| Compound | Symmetry | Case | Theory | Remark | Result | measured |
|---|---|---|---|---|---|---|
| Be4Te3S | Pm | - | MACE-MPA-0+D3(BJ) (machine-learned potential) | - | Voigt–Reuss–Hill shear modulus 21.31 GPa; VRH Young's modulus 53.06 GPa; highest zone-center phonon frequency of the computed cell 534.8 cm-1; excess enthalpy over a mechanical mixture of R-3m BeTe and R-3m BeS 40.70 meV/atom; Hill-averaged Poisson ratio 0.245 | - |
| BaZrO3 | R-3 | - | PBEsol | - | static relative permittivity 15.8 | BaZrO3 (cubic perovskite, Pm-3m): static permittivity = 36 (ceramic, 300 K, dielectric spectroscopy) |
| Cs2RbTlCl4 | I4/mmm | +2% uniaxial deformation along [001], cell otherwise fixed | PBEsol | - | total energy per atom referenced to zero strain 1.363 meV/atom; σ_uniaxial (tensile > 0) 0.638 GPa | - |
| CeIrSi3 | I4mm | - | r²SCAN | doubtful; without LO-TO splitting | highest optical phonon frequency at Γ 400 cm-1 | - |
| LaScGa2 | P4/mmm | +1% uniaxial strain along [001] | HSE06 | - | electronic DOS in a window of about ±0.2 eV centered on the Fermi energy 0.443 states/eV per atom; mean Fermi speed 5.060 10⁵ m/s | - |
| Ba2YAg5S6 | C2/m | -0.5% isotropic strain within the (010) plane | PBEsol | - | maximum first-shell S–neighbour separation r_max 3.237 Å; ε⊥ (normal to the (010) plane) 0.422 % | - |
| MnCo2Al | Fm-3m | - | r²SCAN-L | - | atomic volume 11.4 Å³ per atom | - |
| Mg5ZnS2Te4 | P3m1 | - | PET-MAD-S 1.6 (machine-learned potential) | - | lowest optical phonon frequency at Γ (imaginary shown as negative) 22.91 cm-1 | - |
| L12 Pd3Sn | - | - | PBEsol | - | atomic volume 15.7 Å³ per atom | volume = 15.61 Å³/atom (diffraction) |
| AuCuGa4 | P4/mmm | - | vdW-DF-cx | - | electronic DOS in a window of about ±0.2 eV centered on the Fermi energy 0.301 states/eV per atom | - |
| BaTiIrGa | F-43m | - | TM | - | atomic volume 19.0 Å³ per atom | - |
| double perovskite Sr2AlNbO6 | - | +1% isotropic strain within the (110) plane | LDA | - | calculated Eg (direct) 2.954 eV | - |
| Bi2WO6 | Aea2 | -0.75% uniaxial strain along [010] | r²SCAN | - | total energy per atom referenced to zero strain 0.210 meV/atom; σ_uniaxial (tensile > 0) -0.633 GPa | - |
| MoCu | P4/mmm | - | PBEsol | - | electronic DOS in a window of about ±0.2 eV centered on the Fermi energy 0.694 states/eV per atom; mean Fermi speed 5.774 10⁵ m/s; Voigt–Reuss–Hill shear modulus 62.25 GPa; VRH Young's modulus 170.8 GPa; stiffness matrix element C11 385.6 GPa; stiffness matrix element C12 133.0 GPa | - |
| LaY2NO2 | P-3m1 | - | BEEF-vdW | - | atomic volume 15.4 Å³ per atom | - |
| LuInSe2 | R3m | - | r²SCAN+rVV10 | - | atomic volume 27.0 Å³ per atom | - |
| ordered Ti0.5Zr0.5Zn | P4/mmm | at the lattice parameters of ScZrZn2 | MS1 | - | calculated Eg 0.00 eV | - |
| CsNO2 | Imm2 | - | Hartree-Fock | - | lowest optical phonon frequency at Γ (imaginary shown as negative) 68.33 cm-1 | - |
| ordered Hf0.5Zr0.5Se1.5Te0.5 | P3m1 | +1% isotropic strain within the (0001) plane | rVV10 | - | lowest optical phonon frequency at Γ (imaginary shown as negative) 22.84 cm-1 | - |
| MnRh2Al3 | P4/mmm | on the lattice of MnCo2Al3 | r²SCAN+SOC | - | magnetic moment per atom 0.28 Bohr magnetons per atom | - |
| RuO2 | P42/mnm | +3% biaxial strain in the (110) plane | GFN1-xTB (tight binding) | without LO-TO splitting | highest optical phonon frequency at Γ 558 cm-1 | unstrained RuO2 (rutile, P42/mnm): highest zone-centre phonon = 715 cm⁻¹ (B2g, highest of Raman-active modes only, Raman scattering) |
| CsMg4PAs2 | P4/mmm | -1% isotropic strain within the (100) plane | PBEsol | - | lowest optical phonon frequency at Γ (imaginary shown as negative) 45.81 cm-1 | - |
| K2BeO2 | I4/mmm | - | PBEsol | without LO-TO splitting | highest optical phonon frequency at Γ 1435 cm-1 | - |
| ordered CoSi0.5Ge1.5 | Pn-3m | - | PET-OMAD-S (machine-learned potential) | - | polycrystalline shear wave velocity 2.801 km s⁻¹; Debye temperature ΘD from the average sound velocity 389.0 K | - |